formula	space group	case	expt.	theory	remark	highest Γ-point phonon frequency [cm^-1]
HfW	Fd-3m	-	-	PET-OMAD-S (machine-learned potential)	without LO-TO splitting	172
manganese aluminum boride MAB phase	Cmmm	+3% biaxial strain in the (001) plane	-	r2SCAN	without LO-TO splitting	836
ZrPdSn	F-43m	-	-	PBEsol	without LO-TO splitting	199
BaTiNb2O8	C2/m	-	-	PBEsol	without LO-TO splitting	906
Cu3In4	R-3m	-	-	PBEsol	without LO-TO splitting	155
ordered In0.5Al0.5Sb	P3m1	-2.25% biaxial strain in the (0001) plane	-	PBEsol	without LO-TO splitting	312
beta-zinc molybdate	-	+3% uniaxial strain along [001]	unstrained ZnMoO4 (P2/c): highest zone-centre phonon 878 cm⁻¹ (powder, FT-Raman)	MACE-MPA-0 (machine-learned potential)	without LO-TO splitting	816
Nb4W3Mo2	P-3m1	-	-	HSE06	without LO-TO splitting	253